Simulation summary

## rhombohedral CdZnSSe in R3m, #160, uniaxial strain ∥ [0001]: -1.5%
PBE0 results
calculated electronic band gap: 2.38 eV
expt.: Cd0.5Zn0.5S0.5Se0.5 (wurtzite, P63mc): band gap 2.45 eV (film, 300 K, optical transmission)

## orthorhombic AsOF in Pna2$_{1}$, #33, under uniaxial strain of +3% in the [001] direction, other dimensions fixed
PBEsol+D3(BJ) results
calculated electronic band gap: 4.11 eV

## VHgBr4 in C2/m
PBEsol+DMFT results
remark: not the ground state
calculated electronic band gap: 1.55 eV

## tetragonal TiNbRu$_{6}$ in P4/mmm, #123
LDA results
calculated electronic band gap: 0.00 eV

## Ti2TaAlC2 in P3m1
PBEsol results
calculated electronic band gap: 0.00 eV

## CaHfPt2Sn in I-4m2, on the lattice of CaTiPt2Sn
r2SCAN results
calculated electronic band gap: 0.00 eV

## orthorhombic MgGeAsP in I2$_{1}$2$_{1}$2$_{1}$, #24
DD-RSH-CAM results
calculated electronic band gap: 1.99 eV

## Os2B3 in P63/mmc
PBEsol results
calculated electronic band gap: 0.00 eV

## rhombohedral TlYS$_{2}$ in R3m, #160, at the lattice parameters of CsYS$_{2}$
rSCAN results
calculated electronic band gap: 1.89 eV

## orthorhombic bismuth oxyselenide in Immm, #71
HSE06 results
calculated electronic band gap: 1.40 eV

## rhombohedral RuPt$_{2}$Al$_{4}$ in R$\bar{3}$m, #166, uniaxial strain ∥ [0001]: +2%
LDA results
calculated electronic band gap: 0.00 eV

## L12 PtCu$_{3}$, uniaxial strain ∥ [110]: +3%
HSE06 results
calculated electronic band gap: 0.00 eV
expt.: unstrained PtCu3 (ordered L1_2, Pm-3m): band gap 0 eV (metallic, no gap)

## trigonal ZrMo$_{3}$Se$_{2}$Te$_{6}$ in P3m1, #156
HSE06 results
calculated electronic band gap: 0.00 eV

## orthorhombic La$_{2}$Ag$_{4}$ZnIn$_{3}$ in Amm2, #38, +4.5% shear deformation between [100] and [010]
HSE06 results
calculated electronic band gap: 0.00 eV

## cubic ordered Hg$_{0.25}$Zn$_{0.75}$S in P$\bar{4}$3m, #215
B3LYP+SOC results
calculated electronic band gap: 2.42 eV

## YScIn2N4 in I-4m2
HSE06 results
calculated electronic band gap: 2.11 eV

## trigonal In$_{2}$Ga$_{2}$STe$_{3}$ in P3m1, #156, ε$_{biax}$ = -3% in the (0001) plane
r2SCAN+D4 results
calculated electronic band gap: 1.05 eV

## CsBiN in C2/m
HSE06 results
remark: doubtful: it relaxed to a cell whose proportions differ from the given one's by over 8%
calculated electronic band gap: 0.00 eV

## rhombohedral In$_{5}$N$_{3}$Sb$_{2}$ in R$\bar{3}$m, #166
LDA results
calculated electronic band gap: 0.00 eV

## Pr2Sn2O5S2 in I4/mmm
r2SCAN results
calculated electronic band gap: 0.36 eV

## tetragonal ZrCuAg in P4/nmm, #129, at the lattice parameters of ZrPdAg
r2SCAN results
calculated electronic band gap: 0.00 eV

## rock-salt titanium mononitride in Fm$\bar{3}$m, #225, +2.4% shear deformation between [001] and [110]
HSE06 results
calculated electronic band gap: 0.00 eV
expt.: unstrained TiN (rock-salt (B1), Fm-3m): band gap 0 eV (a metal, no gap)

## TiAl3 in Fmmm
HSEsol results
calculated electronic band gap: 0.00 eV
expt.: TiAl3 (phase not stated): band gap 0 eV (metallic, no gap)

## AlB2-type ScZn$_{2}$
r2SCAN results
calculated electronic band gap: 0.00 eV